Simulation summary

Within SevenNet-0 (machine-learned potential), K2Al2SO3 [R-3m] is found to have a bulk modulus of 64 GPa.
Within mBJ, Sc2GaAlO6 [Cm] is found to have a computed band gap of 5.64 eV.
Within LDA, gallium aluminum antimonide (GaAlSb2) [R3m] is found to have a volume of 28.1 Å³/atom.
Within PBE, dolomite-type CaB2SnO6 (under an applied pressure of 8 GPa) is found to have a volume of 10.7 Å³/atom. Experimentally, CaB2SnO6 (R-3) at ambient pressure has a volume of 10.96 Å³/atom (diffraction).